Simulation summary

rhombohedral BiCl6V [R-3], [0001] axis strained uniaxially by -2% / PBEsol / volume per atom: 24.0 Å3/atom
rhombohedral Sb2SnTe4 [R-3m] / HSE06 / calculated band-gap energy: 0.50 eV
Fe4MnGa5 [P4/mmm] / MACE-MPA-0 (machine-learned potential) / volume per atom: 12.8 Å3/atom
orthorhombic AlCu6Ti [Pmm2] / r2SCAN-L / volume per atom: 12.5 Å3/atom
tetragonal Co4In3Mg [P4/mmm] / TM (remark: doubtful: it includes the strain energy of another functional's geometry) / formation energy: 0.05 eV per atom
rhombohedral Cd3Mg2S4Te [R3m] / r2SCAN / volume per atom: 26.3 Å3/atom
hexagonal MnNi3 [P6_3/mmc] / PBEsol / average nearest-neighbor distance: 2.451 angstrom / unit-cell edge length a: 4.954 angstrom / lattice parameter c: 4.044 angstrom / average nearest-neighbor distance at the 12-coordinate Ni site: 2.475 angstrom
tetragonal AgTi [I4_1/amd] / EAM (force field) / bulk modulus K: 113 GPa
hexagonal Cl3CoCs [P6_3/mmc], ε_biax = +1.5% in the (0001) plane / r2SCAN / volume per atom: 27.9 Å3/atom; vs observed: unstrained Cl3CoCs (P63/mmc): volume = 27.09 Å³/atom (diffraction)
CaAuGa3 [I4mm] / PET-OMat-S (machine-learned potential) / bulk modulus K: 57 GPa
trigonal HgIInTe [P3m1] / rVV10 / calculated band-gap energy: 0.44 eV
trigonal C3MoNbSi [P3m1], P3m1 atomic arrangement with 21% mixed pairs / PBEsol / formation energy: 0.23 eV per atom
hexagonal Te4W3 [P6_3/m] / LDA (remark: without LO-TO splitting) / top zone-centre optical mode: 209 cm^-1
tetragonal FeNi9Zn2 [P4/mmm] / PET-OMat-S (machine-learned potential) / lowest optical phonon frequency at Γ (imaginary shown as negative): 101.6 cm^-1
triclinic C8H14O4 [P1] / PBEsol+D3 (remark: doubtful) / direction-averaged hole mass m_h (harmonic mean): 4.572 m₀
Ca2Nb2SnGe [Cmcm] / PBEsol / calculated band-gap energy: 0.00 eV
tetragonal BrCoLaNb2O7 [P4/mmm], ε_biax = -1.5% in the (001) plane / PBEsol+DMFT / max. long-lived d moment (PM state): 2.831 μB / maximum short-time (τ = 0) d-shell moment: 2.868 μB
tetragonal AgBiCl6Cs2 [P4/mmm], P4/mmm atomic arrangement with 33% mixed pairs / optB88-vdW (remark: doubtful: it includes the strain energy of another functional's geometry) / ΔE relative to the Fm-3m configuration: 63.14 meV per atom
SrCaMgPAs [Cmc21], +2.4% biaxial strain in the (100) plane / HSE06 / volume per atom: 26.9 Å3/atom
rhombohedral Al6N5Sb [R3] / rSCAN (remark: doubtful: it includes the strain energy of another functional's geometry) / formation energy: -0.97 eV per atom
orthorhombic Hg4Se4TeZn [Imm2], ε_biax = +2% in the (001) plane / SevenNet-l3i5 (machine-learned potential) / E_strained − E_unstrained: 2.804 meV per atom / average in-plane normal stress (+ tensile, − compressive): 0.733 GPa
trigonal Ba2MnO2SSeZn [P3m1], ferromagnetic order / PBEsol / largest local spin magnetic moment μ_spin: 4.199 μB
tetragonal AsIn2P [P4/mmm] / PET-OMAD-S (machine-learned potential) / volume per atom: 21.5 Å3/atom
AuCu3-type Al3Pu / r2SCAN+SOC (remark: not the ground state; doubtful) / DOS near E_F (about ±0.2 eV): 1.221 states/eV per atom / largest local spin magnetic moment μ_spin: 4.775 μB
orthorhombic Ge3Pt4Si [Pmm2] / PET-MAD-S 1.6 (machine-learned potential) / lowest optical phonon frequency at Γ (imaginary shown as negative): -28.15 cm^-1
monoclinic Mn3O8W [P2] / r2SCAN (remark: not the ground state; doubtful: the average over energy may be far from the value at the Fermi level itself, and can even change the other way) / DOS near E_F (about ±0.4 eV): 0.223 states/eV per atom
orthorhombic O4TaV [Pmc2_1] / LDA / calculated band-gap energy: 0.00 eV
trigonal Al2Ca2Se5 [P-3m1] / LDA / formation energy: -1.33 eV per atom
orthorhombic BaIn2Ir [Cmcm] / revTPSS / DOS near E_F (about ±0.2 eV): 0.523 states/eV per atom
C18H18Cl2N2O2 [P-1], -2% biaxial strain in the (010) plane / r2SCAN+D3(BJ) / unit-cell edge length a: 4.117 angstrom / unit-cell parameter b: 8.855 angstrom / lattice parameter c: 11.60 angstrom / ρ_calc: 1.523 g/cc / average nearest-neighbor distance: 1.138 angstrom / minimum distance from Cl to its nearest neighbors: 1.742 angstrom; vs observed: C18H18Cl2N2O2 (P-1): a = 4.488, b = 8.785, c = 11.987 Å (295 K, on the paper's own axes)
orthorhombic As2B3InN2 [Pmm2] / RPA@r2SCAN / formation energy: 0.35 eV per atom
trigonal PSn [P-3m1] / r2SCAN+D3(BJ) / shear modulus (VRH average): 25.71 GPa / E_Hill: 62.11 GPa / C11: 115.8 GPa / C12: 30.84 GPa / C13: 21.55 GPa / C33: 26.13 GPa